According to DFT (r2SCAN), a (112̄0)-oriented TiVMo₂N₄ surface [#187] (t_film = 7.0 Å) has a DOS near EF (about ±0.2 eV) of 0.530 states/eV per atom.
At the DFT (r2SCAN) level, Cs₂TlH₃F₆ [#12] shows a mixing enthalpy with respect to R3̄m CsHF₂ and R3̄m TlHF₂ of -0.142 meV per atom.
According to DFT (PBEsol), Ca₄Co₄BC₃ [#107] has a computed bandgap of 0.00 eV.
According to DFT (r2SCAN), Pt_Pd (10-fold site) in Pd₂GeSi [#99] (1/16 substitution) has a ΔE_sub of -0.16 eV.
At the HISS level, the (010) surface of Ag2PbBr4 [C2/m] (11.2 Å film) (remark: doubtful: it includes the strain energy of another functional's geometry) shows a surface formation energy of 0.17 J m-2.
At the hybrid DFT (HSE06) level, CsGdTe₄ [#125] shows a computed largest eigenvalue gap in the neighborhood of the Fermi level of 0.574 eV, a computed HOMO-LUMO energy gap ΔEHL of 0.574 eV and a max. atomic spin moment ms of 7.100 μ_B.
According to DFT (r2SCAN), α′-Ag3In [Pm-3m] has a formation energy from the elements of -0.03 eV/atom.
As measured, CuInO2 (R-3m) has a = 3.29, c = 17.39 Å (3-layer polytype, powder). According to hybrid DFT (HSE06), delafossite CuInO2 [R-3m] has an a of 3.310 Å, a unit-cell edge length c of 17.34 Å, a mass density of 6.368 g/cm³, an average nearest-neighbor distance ⟨dNN⟩ of 1.924 Å and an average distance from In to its 6 nearest neighbors of 2.182 Å.
At the rev-vdW-DF2 level, Ca substituting for Sr in Sr2Rh3Sn [R-3m] (1 in 8) shows a DOS near EF (about ±0.4 eV) of 0.738 states/eV per atom.
At the MS-B86bl level, a (1 1 0)-oriented HfTiMoCo surface [#216] (t_film = 4.4 Å) (remark: doubtful: it includes the strain energy of another functional's geometry) shows a surface formation energy of 2.23 J m-2.
At the MACE-MPA-0 (machine-learned potential) level, Ba₂IrNiZn₆ [#166] shows a bulk modulus B0 of 51 GPa.
According to hybrid DFT (HSE06), Mo_Zn in zinc-blende ZnS (1/16 substitution) has an a of 5.434 Å, an average distance from the dopant site to its 4 nearest neighbors of 2.366 Å and a ΔV/V (per-atom volumes) of 0.467 %.
According to AM05, CdHgZn₆Te₇Se [#8] (remark: doubtful: it includes the strain energy of another functional's geometry) has a formation energy from the elements of -0.26 eV/atom.
According to DFT (PBEsol), a (112̄0)-oriented rock-salt SnTe surface (t_film = 17.8 Å) has an average nearest-neighbor distance ⟨dNN⟩ of 3.006 Å, a film thickness (nucleus to nucleus) of 15.67 Å and a minimum interatomic distance of 2.977 Å.
According to WC, Bi_Si (site 1 of 3) in breyite (CaSiO₃) [#2] (1/6 substitution) has a net μ_spin per cell of 1 μ_B and a max. atomic spin moment ms of 0.273 μ_B.
At the HISS level, Li₂CaBr₄ [#12] shows a computed minimum direct band gap of 6.458 eV.